Calculated properties

- Fe3Si (triiron silicide) in Pm-3m: r²SCAN modulus of rigidity (G) 79 GPa, modulus of elasticity in tension 205 GPa [expt.: Fe3Si (Fm-3m): shear modulus = 88 GPa (experimental value quoted from Rausch and Kayser), Young's modulus = 228 GPa (experimental value quoted from Rausch and Kayser)]
- Rb3TbI6 in C2: r2SCAN+rVV10 density 3.80 g/cm3, energy above the convex hull of competing phases 50 meV/atom
- Ag2BaSiSe4 in I-42m: HSE volume 26.5 A^3/atom
- Ti2MnFeCo4 in R3m: r²SCAN net magnetic moment μ 1.32 μ_B/atom
- NaSbO2 in C2/c: r2SCANh net magnetic moment μ 0.00 μ_B/atom
- Cs2Au3TlAs2 in R-3m: r2SCAN+rVV10 theoretical band-gap energy 0.69 eV
- PbHgF3 in I4/mmm: r2SCAN+rVV10 formation energy -2.05 eV/atom
- Th3U2Pd2Pt13 in C2/m: r2SCAN+rVV10 theoretical band-gap energy 0.00 eV
- BaCu2PdO4 in P4/mmm: r²SCAN volume 15.5 A^3/atom
- La2Mn2O3Se2 in I4/mmm: PBEsol+DMFT at 600 K, paramagnetic largest instantaneous local magnetic moment along one axis from DMFT 4.79 μ_B, largest long-lived local moment of the paramagnet along a single axis from dynamical mean-field theory 4.8 μ_B, Eg (DMFT, paramagnetic) 3.1 eV [expt.: optical gap = 1.38 eV (powder, absorption onset)]
- GaP (gallium monophosphide): HSE theoretical band-gap energy 2.28 eV [expt.: band gap = 2.26 eV (approximate)]
- VSbOF5 in I4mm: r2SCAN+U volume 22.1 A^3/atom
- Cr(AsF6)F2 in C2/c: r2SCAN+U+rVV10 (remark: the magnetic order is undecided) net magnetic moment μ 0.30 μ_B/atom
- FeTiO3 (iron titanium trioxide) in P1: r2SCAN+U (remark: the magnetic order is undecided) net magnetic moment μ 0.40 μ_B/atom
- Rb3K7Cd3O8 in Cm: GGA-PBEsol density 3.93 g/cm3
- CaSeO3 in P41: r²SCAN net magnetic moment μ 0.00 μ_B/atom
- AgCu(CN)2 in R-3m: HSE theoretical Eg^dir 4.23 eV
- PbF3 in R-3m: HSE theoretical band-gap energy 5.00 eV
- RbSbAsF7 in P-1: r2SCAN+D3 net magnetic moment μ 0.00 μ_B/atom
- NbS4 in P-1: HSEsol net magnetic moment μ 0.00 μ_B/atom
- Ag2CO3 in P21/m: optB86b-vdW density 6.10 g/cm3, energy above the convex hull of competing phases -54 meV/atom [expt.: density = 6.077 g/cm³ (given as specific gravity)]
- TcO3 (technetium(VI) oxide) in P6/mmm, double counting: following, kelvin: 600: PBEsol+DMFT at 600 K proportion of states on the magnetic ions at the poorer edge of the DMFT band gap, defined as 0 if the gap is absent or set by a broad band 0.0 %
- Li2TcI6 in P-31m: r2SCAN+rVV10 net magnetic moment μ 0.00 μ_B/atom
- TiMoB2 in Amm2: r²SCAN density 6.70 g/cm3, energy above the convex hull of competing phases -26 meV/atom, cohesive energy 6.54 eV/atom, density of states at the Fermi level 0.17 per eV per atom
- TlWF7 in R3: r²SCAN volume 16.8 A^3/atom
- V6NiSn in Pm-3: r²SCAN volume 13.8 A^3/atom
- BCN in Cmc2_1: r2SCANh theoretical band-gap energy 1.34 eV
- Ti5MoSi4 in P4/m: r²SCAN formation energy -0.78 eV/atom
- TlBa2SbO6 in R-3: r²SCAN energy required to liberate one O2 molecule 2.98 eV per molecule, first-step weight loss due to O2 release 2.3 %
- Na3Sc4Ti2O8 in R-3m, element: Ti: PET-MAD, harmonic (on a structure that the potential relaxed and DFT didn't) wavenumber of the lowest-lying q = 0 optical phonon computed with an ML potential (negative for an unstable mode) 52 cm-1, ω_max(Γ) (MLIP, no LO-TO splitting) 619 cm-1, lowest vibrational wavenumber among modes that double the unit cell (machine-learned force field, negative when imaginary) 26 cm-1, imaginary soft-mode frequency from an ML potential (most negative value, 0 if none) 0 cm-1, phonon ω_max (MLIP) 636 cm-1, first moment of the normalised phonon DOS from a machine-learned potential 323 cm-1
- SiO2 (silicon(IV) oxide) in I4/mmm: r²SCAN formation energy -3.00 eV/atom [expt.: SiO2 (phase not stated): formation enthalpy = -910.9 kJ/mol, or -3.147 eV/atom (298.15 K, solid)]
- Rb2Li14Pb3O14 in Immm: r²SCAN density 4.98 g/cm3, energy above the convex hull of competing phases -20 meV/atom, cohesive energy 3.94 eV/atom